Cd2OS (Pnma) was studied in PBEsol (remark: without LO-TO splitting), where its highest zone-center phonon frequency equals 491 cm⁻¹.
TiSiO₄ (Cmmm) was studied in r2SCAN+rVV10, where its formation energy equals -3.1 eV per atom.
AuLiH₂ (R3̄m) (-3% [0001] uniaxial strain) was studied in PBEsol (remark: doubtful: the gap is so narrow that the bands may be crossed or inverted), where its computed smallest direct gap equals 0.260 eV.
Within r2SCAN, ordered Ga₀.₅Al₀.₅P₀.₅Sb₀.₅ (P3m1) is found to have a lattice constant a of 4.086 Å, a lattice constant c of 6.766 Å, a density of 4.235 g/cm³ and a mean distance to the nearest neighbour of 2.446 Å.
Within r2SCAN, Ca₆La₃SrBa₂ (I4mm) (+3% biaxial strain parallel to (110)) is found to have a density of states within about 0.4 eV of the Fermi level of 1.445 states/eV per atom, an energy relative to the unstrained cell of 5.393 meV/atom and a mean in-plane stress, positive in tension of 0.646 GPa.
Within r2SCAN, Cu6Se3S (R3) is found to have a formation energy of -0.2 eV per atom.
HgPb₂STe₂ (Imm2) was studied in HSE06, where its computed band gap equals 0.0 eV.
Within r2SCAN, PtPd₂ReO₆ (Cmmm) is found to have a lowest optical phonon at the zone centre (negative if imaginary) of 40.94 cm⁻¹.
Sn₂Ru (I4/mcm) (+0.8% biaxial strain parallel to (100)) was studied in r2SCAN (remark: without LO-TO splitting), where its highest zone-center phonon frequency equals 223 cm⁻¹.
Al₃Ti (Pm3̄m) (using the TiRu₃ cell parameters) was studied in HSE06 (remark: without LO-TO splitting), where its highest zone-center phonon frequency equals 430 cm⁻¹.
Within BEEF-vdW, Rh₃Y₂Ge (R3̄m) is found to have a density of states within about 0.4 eV of the Fermi level of 0.553 states/eV per atom.
ZnSc₂ (I4/mmm) was studied in PBEsol, where its lowest optical phonon at the zone centre (negative if imaginary) equals 161.4 cm⁻¹, its resistivity from phonons at 300 K (in the basal plane) equals 88.08 μΩ cm, its resistivity from phonons at 300 K (along c) equals 71.14 μΩ cm, its electron-phonon coupling constant λ equals 0.448 and its electrons' mean free path at 300 K equals 2.201 nm.
ordered CdPbS₁.₅Te₀.₅ (R3m) was studied in GW (G0W0@r2SCAN), where its computed band gap equals 1.3 eV.
Within PBEsol, ordered Ge₀.₅SiSn₀.₅PbC₂ (P1) is found to have a lowest optical phonon at the zone centre (negative if imaginary) of 84.42 cm⁻¹.
TaLaCa₂O₆ (R3̄) was studied in r2SCAN, where its density equals 5.698 g/cm³, its mean distance to the nearest neighbour equals 2.105 Å, its lattice constant a equals 5.926 Å, its lattice constant c equals 14.26 Å and its mean distance from the Ca site to its 6 nearest neighbours equals 2.421 Å.
Within r2SCAN, NiGeN2 (P63/mmc) is found to have a lowest optical phonon at the zone centre (negative if imaginary) of 65.18 cm⁻¹.
SnPbS₂ (P2₁/m) was studied in LDA (remark: doubtful: it includes the strain energy of another functional's geometry), where its formation energy equals -0.6 eV per atom.
Within HSE06, Sn₂WNb₃ (Amm2) is found to have a computed band gap of 0.0 eV.
Within HSEsol, PtRu (P4/mmm) is found to have a volume of 14 Å³ per atom.
Within r2SCAN, Mo₂ZrO₈ (Pmn2₁) (+1.6% biaxial strain parallel to (001)) is found to have a longest distance from O to its first shell of neighbours of 2.049 Å and a strain normal to the (001) plane of -1.001 %.
Ni₂Ge (P6₃/mmc) (-2% biaxial strain parallel to (0001)) was studied in PET-OMat-S (machine-learned potential) (remark: without LO-TO splitting), where its highest zone-center phonon frequency equals 325 cm⁻¹.
Within r2SCAN, Fe (Fm3̄m) (remark: doubtful) is found to have a volume of 10 Å³ per atom. When it is measured, the volume is 11.58 Å³/atom (diffraction).
AlPdNb (P6₃/mmc) was studied in optB86b-vdW, where its volume equals 16 Å³ per atom.
Sc₂H₂O₂SeS (Pm) was studied in LDA, where its computed band gap equals 1.5 eV.